Computed values

PBEsol gives the (11-20) face of hexagonal nickel monotelluride (thickness t = 9.9 Å) a vacuum work function of 4.64 eV. PBEsol gives the (111) surface of bcc Fe [Im-3m] (4.0 Å film) a vacuum work function of 4.02 eV. Measurements on it find a work function of 4.81 eV (bcc, single crystal, (111) face, photoemission). LDA gives the (100) face of RuSeTe [Pmn21, orthorhombic] (thickness t = 9.8 Å) a vacuum work function of 5.17 eV. PBEsol predicts that the (11-20) surface of NiAl [R-3m] (9.5 Å film) has a vacuum work function of 4.38 eV. In the lab, NiAl (Pm-3m) shows a work function of 4.8 eV (single crystal, (110) face).